Benchmark for Pb4(CO3)Cl6·H2O (P21/m)

Density
- expt.: 5.77 g/cm³ (barstowite, X-ray cell)
- expt.: 5.71 g/cm³ (barstowite, measured specific gravity)
- calculated, r2SCAN+rVV10: 5.89 g/cm³

Volume
- expt.: 18.94 Å³/atom (diffraction)
- calculated, r2SCAN+rVV10: 18.55 Å³/atom